Calculated properties

| Compound | Space group | Case | Theory | Remark | Result | lab value |
|---|---|---|---|---|---|---|
| ordered Ga0.25In0.5Al0.25N | Cmmm | - | HSE12s | - | calculated Eg 2.0 eV | - |
| B8 barium monoxide | - | +1% isotropic strain within the (10-10) plane | rigid-ion Morse (force field) | without LO-TO splitting | ω_max(Γ) 455 cm⁻¹ | unstrained BaO (Fm-3m): highest zone-centre phonon = 146 cm⁻¹ (infrared TO mode) |
| Br4F4Pb3Sn | Cm | uniaxial strain ∥ [010]: -1.6% | HSE06 | - | calculated direct gap Eg,dir 3.330 eV | - |
| CsTe2Y | R3m | - | PBEsol | - | formation energy -1.4 eV/atom | - |
| AsBaRb | P63/mmc | - | PBEsol | - | lowest q = 0 optical phonon frequency ν_opt (minus sign if imaginary) 46.41 cm⁻¹ | - |
| ordered SnHg2Se2.5Te0.5 | P3m1 | - | PBEsol | - | formation energy -0.2 eV/atom | - |
| Zr2SnN | P63/mmc | - | MACE-MPA-0 (machine-learned potential) | - | lowest q = 0 optical phonon frequency ν_opt (minus sign if imaginary) 68.95 cm⁻¹ | - |
| NiPtSi2 | P4mm | - | PBEsol | - | volume 13 Å³ per atom | - |
| AlAs7In3Ti3 | R3m | - | MACE-MPA-0 (machine-learned potential) | - | arithmetic mean of the Voigt and Reuss shear moduli 8.31 GPa; polycrystalline Young's modulus (Hill) 23.59 GPa; C11 71.19 GPa; C12 54.37 GPa; C13 32.82 GPa; C33 63.43 GPa | - |
| CsK2OCl | P4/mbm | on the lattice of RbK2OCl | HSE06 | - | calculated direct gap Eg,dir 1.846 eV | - |
| FeCuZn6 | P4/mmm | - | PBEsol+SOC | not the ground state | magnetic moment 0.2 μ_B/atom | - |
| ordered LaNiAs0.5P0.5 | Amm2 | - | r2SCAN | - | density of states within about 0.4 eV of the Fermi energy 0.480 states/eV per atom | - |
| rutile stannic oxide | - | uniaxial strain ∥ [001]: +2.4% | rigid-ion Morse (force field) | - | energy difference ΔE with respect to the unstrained lattice 7.238 meV atom⁻¹; axial stress under uniaxial loading (tensile positive) 8.007 GPa | - |
| SrZn2P4 | I4/mmm | - | mBEEF | doubtful: it includes the strain energy of another functional's geometry | formation energy -0.2 eV/atom | - |
| Mo3NbSe8 | P-6m2 | - | HSE06+D3(BJ) | - | bulk modulus B0 67 GPa | - |
| lithium arsenide | Pm-3n | using the Li3P cell parameters | revTPSS | - | calculated direct gap Eg,dir 0.971 eV | - |
| CaCu2S4Si | I-42m | uniaxial strain ∥ [100]: -0.8% | PBEsol | - | volume 19 Å³ per atom | - |
| Ag2I6Te | P-31m | - | r2SCAN+rVV10 | - | volume 36 Å³ per atom | - |
| O2SbSc6Ta | Fm-3m | using the Sc6TaNbO2 cell parameters | PBEsol | - | density of states within about 0.2 eV of the Fermi energy 1.154 states/eV per atom | - |
| NaCl-type magnesium selenide | - | - | LDA | - | static dielectric constant ε0 17 | - |
| ordered GaP0.75Sb0.25 | I-42m | - | HISS | - | calculated direct gap Eg,dir 1.921 eV | - |
| MgTi4AlC2 | P-6m2 | - | SOGGA | - | volume 14 Å³ per atom | - |
| CuGa2Rh3 | P-3m1 | - | PBEsol+DMFT | - | largest long-lived d-shell local moment in the paramagnetic state 0.080 Bohr magnetons; maximum instantaneous local moment of a d shell 1.176 Bohr magnetons; quasiparticle mass enhancement 1.128 | - |
| Ir5Mo | Cmmm | at p = 12 GPa | PBEsol | - | density of states within about 0.2 eV of the Fermi energy 0.704 states/eV per atom | - |
| CMgY3 | Pm-3m | - | r2SCAN-L | - | volume 25 Å³ per atom | - |
| cesium trichlorostannate | Pnma | - | PBEsol | - | polycrystalline transverse sound velocity 1.426 km s⁻¹; Debye temperature derived from elastic moduli 151.0 K | - |
| BrLuS | Pmmn | - | MACE-MPA-0 (machine-learned potential) | doubtful: it includes the strain energy of another functional's geometry | formation energy -2.1 eV/atom | - |
| AgScSn | P-6m2 | using the ScAgGa cell parameters | r2SCAN | - | calculated Eg 0.0 eV | - |
| Ru4NiPdAl4 | Amm2 | - | PBEsol | - | cell parameter a 4.165 angstrom; unit cell dimension b 4.166 angstrom; unit-cell parameter c 15.17 angstrom; density ρ 8.549 g/cc; average nearest-neighbor distance 2.543 angstrom; d_min(Al–first shell) 2.520 angstrom | - |
| ordered Mg0.8Zn0.2S0.6Se0.4 | R3m | - | r2SCAN | - | lowest q = 0 optical phonon frequency ν_opt (minus sign if imaginary) 37.60 cm⁻¹ | - |
| ordered Cs0.5Li0.5I | P4/nmm | - | r2SCAN | - | volume 42 Å³ per atom | - |
| Au3Cu2In | P-6m2 | - | PET-OMat-S (machine-learned potential) | - | volume 17 Å³ per atom | - |